crystal  symmetry  system  measured  theory  remark  result
KLiZnTe₂  I4̄m2, tetragonal  (100) face, 4.3 Å slab  -  DFT-HSE06  -  EA 2.36 eV
MoRh  P4/mmm, tetragonal  (110) face, 9.6 Å slab  -  DFT-PBEsol  -  density of states N(E) averaged over approximately EF ± 0.2 eV 1.010 states/eV per atom
RbLaS₂  R3̄m, rhombohedral  neutral missing La atom, 28-atom supercell  RbLaS2 (R-3m): band gap 3.84 eV (doped, band edge in photoluminescence excitation)  GW (G₀W₀@r2SCAN)  doubtful: a single step from semilocal orbitals may not be sound here  calculated widest DOS gap near the Fermi level EF 3.262 eV; calculated HOMO-LUMO gap 0.758 eV
Hf₂CSb  R3̄m, rhombohedral  (112̄0) face, 10.1 Å slab  -  rev-vdW-DF2  -  density of states N(E) averaged over approximately EF ± 0.2 eV 0.547 states/eV per atom
Ba₂OHI  -  thin (100)-oriented layer, thickness t ≈ 12 Å (ordered-cell indices), Pb substitution at the outermost Ba sites  -  WC  -  ionization potential (IP) 4.48 eV
ScHfGa6  P4/mmm  -  -  DFT-r2SCAN  -  density of states N(E) averaged over approximately EF ± 0.4 eV 0.306 states/eV per atom
In5Ga2P3Sb4  Cm  Hg substituting for In (site 3 of 5), 1 in 15  -  DFT-r2SCAN  -  unit-cell parameter a 7.495 angstrom; b lattice parameter 4.331 angstrom; c-axis lattice parameter 25.40 angstrom; avg. dopant–NN distance (4 neighbors) 2.739 angstrom; relative variation of the volume per atom -0.392 %
In₅AsSb₄  C2/m, monoclinic  neutral missing Sb atom (site 1 of 2), 30-atom supercell  -  DFT-PBEsol  -  density of states N(E) averaged over approximately EF ± 0.4 eV 0.511 states/eV per atom
HfZrO4  I41/amd  (110) surface, 7.1 Å film  -  DFT-r2SCAN  -  E_surf 1.42 J m-2
NiCu  -  thin (001)-oriented layer, thickness ≈ 8 Å, indexed as {10-11} in the underlying hexagonal cell, Co substituted for the outermost Cu  -  vdW-DF-cx  -  density of states N(E) averaged over approximately EF ± 0.2 eV 1.467 states/eV per atom; spin polarisation near the Fermi level -76.86 %; maximum local spin moment 1.791 μB
Cs₃AuGe₄  Pmmn, orthorhombic  (100) face, 10.7 Å slab  -  DFT-r2SCAN  -  calculated energy band gap 0.40 eV
La₃Co₂Si₂N₃  I4/mmm, tetragonal  -  -  PET-OMat-S (machine-learned potential)  -  bulk modulus B0 136 GPa